LDA predicts that Ba2SiGe3 (Imm2) has a computed bandgap of 0.00 eV.

HSE06 predicts that tetragonal ZnAu₂At₄(101) surface (I4̄2m) (17.1 Å thick) has a computed bandgap of 1.58 eV.

GW (G₀W₀@PBEsol) gives the (101) surface of CuAlSe2 (P42/m) (8.3 Å film) a computed bandgap of 3.81 eV. In the lab, bulk CuAlSe2 (I-42d) shows a band gap of 2.61 eV (diffuse reflectance).

HSE06 gives the (10-10) surface of Mg4Au3In (R-3m) (5.4 Å film) a computed bandgap of 0.00 eV.

HSEsol+SOC predicts that rhombohedral ZnAg₂La(101̄0) surface (R3̄m) (7.9 Å thick) has a computed bandgap of 0.00 eV.

HSE06 predicts that orthorhombic Mo₂WNb(100) surface (Immm) (7.9 Å thick) has a computed bandgap of 0.00 eV.

HSE06 gives the (001) surface of Zr2TiRh3 (Immm) (21.9 Å film) a computed bandgap of 0.00 eV.

HSE06 gives monoclinic Ga₂Rh₃Mn (P2/m) a computed bandgap of 0.00 eV.

r²SCAN+D4 predicts that tetragonal lithium tetraselenophosphate (I4̄2m) has a computed bandgap of 2.35 eV.

r2SCAN predicts that hexagonal Sn₃Cu₂(0001) surface (P6₃/mmc) (6.3 Å thick) has a computed bandgap of 0.00 eV.

HSE06 predicts that the (100) surface of Ti2CuH2 (I4/mmm) (4.7 Å film) has a computed bandgap of 0.00 eV.

HSEsol predicts that tetragonal PdMn₂Hf₃(110) surface (P4/mmm) (9.0 Å thick) has a computed bandgap of 0.00 eV.

PBEsol gives tetragonal GaGe₂Bi(110) surface (I4̄2d) (4.2 Å thick) a computed bandgap of 0.00 eV.

PBE0-1/3 gives monoclinic Pb₃SnSe₄ (C2/m) a computed bandgap of 1.25 eV.

r2SCAN gives orthorhombic VTiZr₃N₅(010) surface (Imm2) (6.7 Å thick) (remark: not the ground state) a computed bandgap of 0.00 eV.

HSE06 gives the (110) surface of La2NSeF (C2/m) (15.1 Å film) a computed bandgap of 3.03 eV.